Simulation summary

GGA-PBEsol run on Ba1 O6 Ra2 W1 in Fm-3m, #225, compare: elements finished: PBEsol band gap = 2.66 eV
r²SCAN run on Hf1 Mg4 N4 in C2/c, #15 finished: formation energy per atom = -1.13 eV per atom
r²SCAN run on Ca1 O6 Pd2 Se1 in P2₁/m, #11 finished: density ρ = 5.08 g cm⁻³, E_hull (compound itself excluded from the hull) = 127 meV per atom, cohesive energy (E_coh) = 4.18 eV per atom
r²SCAN run on Mo1 O1 Ta1 in P2₁/c, #14 finished: volume per atom = 14.4 A^3/atom
HSE run on Al1 Be1 In1 N4 Si1 in Pc, #7 finished: magnetic moment per atom = 0.00 μB per atom
r²SCAN run on C3 Sn1 Sr2 in C2/m, #12 (remark: the magnetic order is undecided) finished: magnetic moment per atom = 0.03 μB per atom
r²SCAN run on AuAlWO6 in Pc finished: magnetic moment per atom = 0.00 μB per atom
r²SCAN run on Ag2 As4 Si1 Zn3 in Pmma, #51 finished: density ρ = 6.01 g cm⁻³, E_hull (compound itself excluded from the hull) = 55 meV per atom, cohesive energy (E_coh) = 2.78 eV per atom, N(EF) = 0.12 per eV per atom
r²SCAN run on Be3B2C in Pnma finished: density ρ = 2.49 g cm⁻³, E_hull (compound itself excluded from the hull) = 139 meV per atom, cohesive energy (E_coh) = 5.29 eV per atom
r²SCAN run on Ge1 N4 Zr2 in Pmma, #51 finished: density ρ = 5.92 g cm⁻³, E_hull (compound itself excluded from the hull) = 29 meV per atom, cohesive energy (E_coh) = 6.15 eV per atom, N(EF) = 0.09 per eV per atom
r²SCAN run on MnCrTa2N2 in P4mm (remark: the magnetic order is undecided) finished: largest local moment = 3.21 μB, saturation magnetization = 0.00 T, Fermi-level spin polarization magnitude = 0.00 %
r²SCAN run on Ge1 Ta2 in I4/mmm, #139 finished: density ρ = 14.16 g cm⁻³, cohesive energy (E_coh) = 6.78 eV per atom, N(EF) = 0.392 per eV per atom
r²SCAN run on Sr2MnOS3 in P-1 finished: magnetic moment per atom = 0.00 μB per atom
r²SCAN run on Ge1 Lu4 Si3 V4 in Amm2, #38 finished: formation energy per atom = -0.59 eV per atom
r2SCAN+rVV10 run on Ga2 Pt1 S6 Si1 in R-3m, #166 finished: volume per atom = 19.5 A^3/atom
r²SCAN run on ordered Mg₀.₂₅Zn₀.₇₅S in R3m, #160 finished: density ρ = 3.70 g cm⁻³, E_hull (compound itself excluded from the hull) = 54 meV per atom, cohesive energy (E_coh) = 3.34 eV per atom
r2SCAN+rVV10 run on 1T-vanadium diselenide in P-3m1, #164 finished: density ρ = 5.62 g cm⁻³, E_hull (compound itself excluded from the hull) = 12 meV per atom, cohesive energy (E_coh) = 4.28 eV per atom, N(EF) = 0.46 per eV per atom
r²SCAN run on Fe3 Ir1 Pd2 in Cmmm, #65 finished: modulus of rigidity (G) = 80 GPa, modulus of elasticity in tension = 211 GPa
r²SCAN run on Nb1 O5 Sc2 in C2/m, #12 finished: density ρ = 4.39 g cm⁻³, E_hull (compound itself excluded from the hull) = 89 meV per atom, cohesive energy (E_coh) = 6.98 eV per atom
r²SCAN run on Ga1 Mn4 V3 in R3, #146 finished: modulus of rigidity (G) = 78 GPa, modulus of elasticity in tension = 180 GPa
r²SCAN run on Hf1 Nb1 S1 in P4/nmm, #129 finished: volume per atom = 18.2 A^3/atom
r2SCAN+rVV10 run on Se1 Te2 V3 in Pmmn, #59 finished: largest local moment = 1.57 μB, saturation magnetization = 0.00 T, FM stabilisation energy against the most favourable competing order = -83 meV per magnetic atom
r²SCAN run on B8 Ga4 La1 Nb6 in Cmmm, #65, without spin polarization finished: volume per atom = 13.9 A^3/atom
r2SCAN+U run on Cu1 Mn2 O5 Sr1 in Pbcn, #60 finished: volume per atom = 11.4 A^3/atom
r²SCAN run on Bi2 Ir1 O5 in C2/c, #15 finished: formation energy per atom = -1.12 eV per atom
r2SCAN+rVV10 run on Co2 Ru1 Sb4 in C2/m, #12 finished: density ρ = 8.79 g cm⁻³, E_hull (compound itself excluded from the hull) = 140 meV per atom, cohesive energy (E_coh) = 4.02 eV per atom, N(EF) = 0.54 per eV per atom
r²SCAN run on Ag1 Ba1 F11 Mn3 Ni1 in R3c, #161 finished: modulus of rigidity (G) = 26 GPa, modulus of elasticity in tension = 71 GPa
r²SCAN run on Fe1 Mg1 Ni1 O6 Ru1 in R3, #146 finished: magnetic moment per atom = 0.60 μB per atom
r²SCAN run on silicon nitride in R-3, #148 finished: volume per atom = 10.3 A^3/atom; vs measured: Si3N4 (P63/m): volume 10.39 Å³/atom (150 K, diffraction)
r²SCAN run on Ba1 Ga3 O5 Sb1 in P-1, #2 finished: formation energy per atom = -2.00 eV per atom
r²SCAN run on SrIr2O5 in P-1 finished: volume per atom = 14.2 A^3/atom
r2SCAN+rVV10 run on tellurium trioxide in R-3, #148 finished: density ρ = 5.31 g cm⁻³, cohesive energy (E_coh) = 3.70 eV per atom; vs measured: TeO3 (amorphous): density 5075 kg/m³